First-principles data

[rSCAN] TiSnO4 in Pnc2, no. 30: energy of formation = -2.6 eV/atom
[DFT-LDA] KFe2As2 in I4/mmm, no. 139: density of states within about 0.2 eV of the Fermi level = 0.891 states/eV per atom, spin polarisation near the Fermi level = -64.15 %, largest spin moment on one atom = 1.051 μB
[DFT-LDA] Ca5OS4 in I4/mmm: energy of formation = -2.4 eV/atom
[MACE-MPA-0 (machine-learned potential)] Sr2BiNbO6 in P4/mmm, no. 123: volume = 16 Å³/atom
[PW91] NbOS in Cmmm, no. 65: density of states within about 0.2 eV of the Fermi level = 0.506 states/eV per atom
[HSE06@PBE] Ga4TeSeS2 in P3m1, no. 156, under biaxial strain of +1.6% in the (0001) plane, other dimensions fixed: calculated smallest direct gap = 1.029 eV
[DFT (PBE)] 2H-zinc sulfide, -1.5% biaxial strain parallel to (0001): lattice constant a = 3.789 Å, lattice constant c = 6.363 Å, density = 4.091 g/cm³, mean distance to the nearest neighbour = 2.338 Å, shortest distance from S to its first shell of neighbours = 2.338 Å, longest distance from S to its first shell of neighbours = 2.355 Å; vs measured: unstrained ZnS (2H wurtzite, P63mc): a = 3.823, c = 6.256 Å (pure end member of linear composition fit); unstrained ZnS (wurtzite 2H, P63mc): density = 4.09 g/cm³ (X-ray density)
[DFT (PBE)] K2AuAlI6 in P4/mmm, no. 123, pressurized to 4 GPa: density of states within about 0.2 eV of the Fermi level = 0.092 states/eV per atom
[DFT (PBEsol)] ceria (CeO2): static permittivity = 28; vs measured: static permittivity = 26 (cubic)
[DFT (PBE)] Hf2MoCN2 in P3m1, no. 156, -0.5% biaxial strain parallel to (0001): density of states within about 0.2 eV of the Fermi level = 0.328 states/eV per atom, energy relative to the unstrained cell = 0.771 meV/atom, mean in-plane stress, positive in tension = -2.240 GPa
[rSCAN] half-Heusler TiNiSb: energy of formation = -0.6 eV/atom
[DFT (PBEsol)] 3C-silicon carbide in F-43m, no. 216, under biaxial strain of +3% in the (110) plane, other dimensions fixed: lowest optical phonon at the zone centre (negative if imaginary) = 714.9 cm⁻¹, mean electronic relative permittivity = 7.265, long-wavelength refractive index (mean over directions) = 2.695; vs measured: unstrained SiC (3C, F-43m): electronic permittivity = 6.52; unstrained SiC (beta, F-43m): refractive index = 2.66 (at 568 nm)
[PBE+D3(BJ)] Sb2Sr2CaFe2O8 in I4/mmm, no. 139: density = 5.599 g/cm³, mean distance to the nearest neighbour = 2.107 Å, lattice constant a = 3.670 Å, lattice constant c = 30.75 Å, mean distance from the Fe site to its 4 nearest neighbours = 1.839 Å
[DFT-LDA] HfSi3O8 in R3m, no. 160: density = 2.820 g/cm³, mean distance to the nearest neighbour = 1.622 Å, lattice constant a = 5.381 Å, lattice constant c = 27.53 Å, mean distance from the Hf site to its 4 nearest neighbours = 1.882 Å
[DFT (PBEsol)] Mg2Zn3O5 in Imm2, -1.5% uniaxial strain along [100]: mean electron mass = 0.24 m_e
[MACE-MPA-0 (machine-learned potential)] V2Ir3Cu3 in P-4m2, no. 115, pressurized to 15 GPa: volume = 12 Å³/atom
[PBE+D3(BJ)] willemite-II Si3N4 in I-43d: calculated smallest direct gap = 4.276 eV; vs measured: Si3N4 (γ, spinel, Fd-3m): band gap = 5.05 eV (direct)
[LAK] ordered Sc0.25Ga0.75N in Pm-3m, no. 221: calculated smallest direct gap = 0.821 eV
[DFT (PBEsol)] Heusler VMn2Al (remark: doubtful): density of states within about 0.4 eV of the Fermi level = 0.695 states/eV per atom, largest spin moment on one atom = 1.343 μB; vs measured: ordered moment = 1.5 μB (L21, for Mn, 298 K, neutron powder diffraction)
[DFT (PBEsol)] LiCa3MgB3N6 in R-3m, no. 166, +3.6% biaxial strain parallel to (0001) (remark: without LO-TO splitting): top optical phonon = 1721 cm-1
[GLLB-SC] Rb4Si2GeCS2 in Cm, no. 8, +0.8% uniaxial strain parallel to [100] (remark: doubtful): hole mass (harmonic mean over directions) = 2.075 m_e
[MACE-MPA-0 (machine-learned potential)] TiNbAl6 in C2/m, no. 12, -2% biaxial strain parallel to (100): volume = 15 Å³/atom
[DFT-LDA] CuHfN2 in P3m1, no. 156, -4.5% uniaxial strain parallel to [0001]: volume = 11 Å³/atom
[SevenNet-l3i5 (machine-learned potential)] Ni3TeO6 in R3: volume = 11 Å³/atom; vs measured: volume = 10.37 Å³/atom (292 K, diffraction)
[DFT (PBE)] RuPt3GeSi3 in Pm, no. 6: volume = 15 Å³/atom
[DFT (PBEsol)] VC in P-6m2: volume = 9 Å³/atom; vs measured: VC (Fm-3m): volume = 9.14 Å³/atom (diffraction)
[DFT (PBE)] LuGaYN3 in Imm2, no. 44, pressurized to 9 GPa: longest distance from Y to its first shell of neighbours = 2.387 Å, change in volume = -4.749 %
[LAK] GeSi5C6 in P31m, +1% biaxial strain in the (10-10) plane: hole mass (harmonic mean over directions) = 0.602 m_e
[DFT (PBEsol)] InGa2P3 in P3m1, no. 156, +1.5% biaxial strain parallel to (0001) (remark: without LO-TO splitting): top optical phonon = 363 cm-1
[WC] Cs2YAgF6 in Fm-3m, +3% biaxial strain in the (110) plane (remark: doubtful): hole mass (harmonic mean over directions) = 2.198 m_e
[r2SCAN meta-GGA] PtCu2 in P-3m1, no. 164 (remark: doubtful: it includes the strain energy of another functional's geometry): energy of formation = -0.1 eV/atom
[RPBE] tungsten mononitride (WN) in P63mc, no. 186: volume = 12 Å³/atom; vs measured: WN (P-6m2): volume = 10.23 Å³/atom (diffraction)